[GGA-PBEsol] AgBaGaMg (space group R3m) (remark: without LO-TO splitting): highest zone-center phonon = 267 cm-1
[GGA-PBEsol] Fe₅Zn (010) (space group Cmmm), d_slab = 5.9 Å: work function = 5.01 eV
[GGA-PBEsol] ramsdellite-type O₂Ti (100), d_slab = 4.7 Å: calculated smallest direct gap = 3.309 eV [measured: bulk O2Ti (anatase, I41/amd): smallest direct gap 3.98 eV (experiment quoted from earlier work)]
[r2SCAN+D3(BJ)-ATM] CrB-type ScSi: density of states within about 0.4 eV of the Fermi level = 0.482 states/eV per atom